First-principles data

Compound, Space group, Case, Method, Remark, Result, experiment
Ir₃Rh₃TiAl, "Fmmm, orthorhombic", -, PET-OMAD-S (machine-learned potential), -, formation enthalpy -0.56 eV per atom, -
Ge₄Sb₄S₅Te₅, "P1, triclinic", "Se substituting for S (SeS) (site 4 of 5), 1 in 10", LDA, -, calculated E_LUMO − E_HOMO 0.000 eV, -
TlCuMnSe₂, "I4̄m2, tetragonal", "neutral Mn on the Cu site (MnCu), 25-atom cell, from the pure elements", HSE06, not the ground state; doubtful: it includes the strain energy of another functional's geometry, formation energy 0.47 eV, -
La₂Y₃Bi₄Sb, "Imm2, orthorhombic", -, vdW-DF-C09, doubtful: it includes the strain energy of another functional's geometry, energy relative to the composition-weighted average of La₅Bi₄Sb and Y₅Bi₄Sb in their Immm forms 18.53 meV atom⁻¹, -
Hf₂CuAs₄, "P4̄m2, tetragonal", "Zn substituting for Cu (ZnCu), 1 in 4", r2SCAN, doubtful, substitution energy E_sub 0.22 eV, -
Ba₂MgUO₆, "Fm3̄m, cubic", "N substituting for O (NO), 1 in 18", PBEsol, -, a 8.343 Å; average distance from the dopant site to its 2 nearest neighbors 2.101 Å; relative change in mean atomic volume 0.138 %, -
Rh₅Co₇, "P3m1, trigonal", -, PET-OMat-S (machine-learned potential), -, Hill-averaged shear modulus GH 105.7 GPa; Hill-averaged Young's modulus 261.3 GPa; C11 322.3 GPa; C12 92.27 GPa; C13 78.72 GPa; C33 341.0 GPa, -
Ca2AuBi, Fm-3m, "(110) surface, 7.9 Å film", HSE12, -, calculated bandgap 0.00 eV, -
PtSe₂Br₂, "C2/m, monoclinic", "two-dimensional (2D) nanosheet, 1 layer", r2SCAN+rVV10, -, E_vac − E_CBM 5.30 eV, -
Zr₂Nb, "P4/nmm, tetragonal", -, PET-OMat-S (machine-learned potential), -, formation enthalpy 0.05 eV per atom, -
TiV₅Sb₂, "P4̄m2, tetragonal", "In substituting for Sb (In_Sb), 1 in 8", HSE06, doubtful: it includes the strain energy of another functional's geometry, substitution energy E_sub 2.03 eV, -
Ba₂CuAuO₄, "P4/mmm, tetragonal", "neutral vacancy on the Cu sublattice (VCu), 32-atom cell", HSE06, doubtful, net spin magnetic moment per cell 4.933 Bohr magnetons, -
Ti2ZnN, P63/mmc, "Mo substituting for Zn, 1 in 8", PBEsol, -, electronic density of states near the Fermi level (within about 0.4 eV) 0.628 states/eV per atom, -
EuMg₂Sb₂, "P3̄m1, trigonal", "As substituting for Sb (AsSb), 25% As", HISS, -, electronic density of states near the Fermi level (within about 0.4 eV) 0.001 states/eV per atom; net spin magnetic moment per cell 14 Bohr magnetons; max. atomic spin moment ms 7.000 Bohr magnetons, -
ScSbO₄(001) surface, "P2₁/c, monoclinic", 13.2 Å film, HSE06, -, average nearest-neighbour interatomic distance 1.958 Å; film thickness (nucleus to nucleus) 12.08 Å; minimum distance between any two atoms 1.880 Å, -
ScTeI, "Pmmn, orthorhombic", "two-dimensional (2D) nanosheet, 2 layers", HSE06+D3, -, calculated minimum direct band gap 1.544 eV; mh* (harmonic average over directions) 0.260 m_0, -
BaGa2Al4, Cmmm, "(110) surface, 8.6 Å film", r2SCAN, -, average nearest-neighbour interatomic distance 2.728 Å; film thickness (nucleus to nucleus) 7.535 Å; minimum distance between any two atoms 2.519 Å, -
Pt₅TlP, "P4/mmm, tetragonal", "neutral Tl on the Pt site (TlPt) (11-fold site), 28-atom cell, from the pure elements", optPBE-vdW, doubtful: it includes the strain energy of another functional's geometry, formation energy 2.84 eV, -
rubidium bromide, "R3m, rhombohedral", -, PBEsol, -, bulk modulus 14 GPa, RbBr (Fm-3m): bulk modulus = 16 GPa (4.2 K)
Yb2SnGe2, P4/mbm, "neutral Ge vacancy, 30-atom cell, from the pure elements", r2SCAN, -, formation energy 1.00 eV, -
Hf2ZrS4Se2, -, sheet, HISS, -, valence band maximum below the vacuum level 7.13 eV, -
BaMgAsH, "P4/nmm, tetragonal", -, PET-OMat-S (machine-learned potential), -, bulk modulus 37 GPa, -
ZrTiSn, -, "film, in (001) orientation,, about 8 Å thick (on the ordered crystal's own axes), with Pb for the outermost Sn", PBEsol+SOC, -, electronic density of states near the Fermi level (within about 0.2 eV) 1.465 states/eV per atom, -
LaSn, -, "(001) film, about 13 Å thick, with Eu for the outermost La", HSE06, -, calculated bandgap 0.00 eV, -